At the r²SCAN level, Zn4MgSeTe4 (Imm2, #44) (+2.4% uniaxial strain along [001], other dimensions held) (remark: without LO-TO splitting) shows a highest Γ-point phonon frequency of 297 cm-1. According to r²SCAN, ScLuS2F2 (Imma, #74) has an effective mass of electrons of 0.47 mₑ. According to GGA-PBEsol, Cu3Pt2 (R-3m, #166) (+2.4% biaxial strain in the (0001) plane) (remark: without LO-TO splitting) has a highest Γ-point phonon frequency of 256 cm-1. At the GGA-PBEsol level, low cristobalite (silica) shows a ΔEf of -2.9 eV/atom. Experimentally, it has a formation enthalpy of -908.3 kJ/mol (298 K). According to r2SCAN+rVV10, SnZrHfTe6 (P3m1, #156) has a theoretical density of 6.727 g cm⁻³, an average nearest-neighbor distance of 2.910 Å, a cell length a of 4.024 Å, a lattice constant c of 20.32 Å and an average of the 6 shortest interatomic distances from the Sn site of 2.925 Å. At the GGA-PBEsol level, TaLi2NaSSe3 (Cm, #8) shows a compression modulus of 9 GPa. At the HSE level, VNb2N3 (Cm) shows a computed band-gap energy of 0.0 eV. According to r2SCAN+D3(BJ), vacancy-ordered double perovskite cesium hexachlorotitanate has a static dielectric constant of 6. According to PET-MAD-S 1.6 (machine-learned potential), Au3Cu5 (Cmmm) has a polycrystalline shear modulus in the Voigt-Reuss-Hill approximation of 42.64 GPa, a Young's modulus E in the Hill approximation of 116.0 GPa, a Poisson's ratio (Hill) of 0.360, a longitudinal sound velocity vl (polycrystalline) of 3.793 km/s, an isotropic aggregate VS of 1.774 km/s and a θD from elastic constants of 247.2 K. At the r2SCAN+rVV10 level, V5Pd (Cmmm) (-0.75% uniaxial strain along [001]) shows an electronic density of states near the Fermi level (within about 0.2 eV) of 0.838 states/eV per atom, a total energy per atom referenced to zero strain of 0.498 meV per atom and a uniaxial stress (+ tensile, − compressive) of -1.650 GPa. At the r2SCAN+rVV10 level, AlTi2 (P-62m, #189) shows a mean atomic volume of 17 Å^3/atom. At the GGA-PBEsol level, NiFe2Mn (I4/mmm, #139) (remark: doubtful) shows an electronic density of states near the Fermi level (within about 0.2 eV) of 0.948 states/eV per atom, a Fermi-surface average of vF of 2.644 10⁵ m/s, a degree of spin polarisation around EF of -27.15 %, a polycrystalline shear modulus in the Voigt-Reuss-Hill approximation of 125.5 GPa, a Young's modulus E in the Hill approximation of 310.4 GPa and a stiffness matrix element C11 of 307.8 GPa. According to HSE12s, paramontroseite vanadium dioxide (Pnma, #62) (+1.2% biaxial strain in the (010) plane) has a max. atomic spin moment ms of 0.887 Bohr magnetons, a total energy per atom referenced to zero strain of 3.041 meV per atom and an average in-plane stress (σxx + σyy)/2 (tensile > 0) of 3.919 GPa. According to r²SCAN, Zn2Ir4NbHf (P4/mmm, #123) has a computed band-gap energy of 0.0 eV. At the r²SCAN level, K2GeCl6 (I4/m, #87) (+4.5% shear strain between [100] and [001]) shows an average nearest-neighbor distance of 2.525 Å, a smallest first-neighbour distance of chlorine of 2.304 Å and a longest Cl bond length in the first coordination shell of 2.309 Å. At the HSE level, ZnPd2Mg2 (Immm, #71) shows a computed band-gap energy of 0.0 eV. At the revTPSS level, TaP (I41md) (-1.2% uniaxial strain along [001]) shows a mean atomic volume of 15 Å^3/atom. At the GGA-PBEsol level, Al4Ru5Ta (P4/mmm, #123) shows a ΔEf of -0.6 eV/atom. At the HSE level, Pt3PdLu4P4 (Fmm2, #42) shows an electronic density of states near the Fermi level (within about 0.4 eV) of 0.286 states/eV per atom and an energy relative to the composition-weighted average of LuPtP and LuPdP in their P-6m2 forms of 0.601 meV per atom. According to r²SCAN, ZnMgO2 (Cmmm, #65) (at 3 GPa) has a cell length a of 7.687 Å, a unit-cell edge length b of 7.694 Å, a lattice constant c of 3.264 Å, a theoretical density of 4.186 g cm⁻³, an average nearest-neighbor distance of 1.932 Å and a smallest first-neighbour distance of zinc of 1.942 Å. At the HSE level, Al2Co (P4/mmm, #123) shows a compression modulus of 138 GPa. At the r²SCAN level, Zn5Hg3S8 (P3m1, #156) shows a theoretical density of 5.641 g cm⁻³, an average nearest-neighbor distance of 2.376 Å, a cell length a of 3.925 Å, a lattice constant c of 26.15 Å and an average of the 4 shortest interatomic distances from the Hg site of 2.525 Å. At the r²SCAN level, ZnIn2SnSb4 (I-42m) shows a ΔEf of -0.2 eV/atom. According to PET-OMAD-S (machine-learned potential), Ga5As3Sb2 (R3m, #160) has a mean atomic volume of 25 Å^3/atom.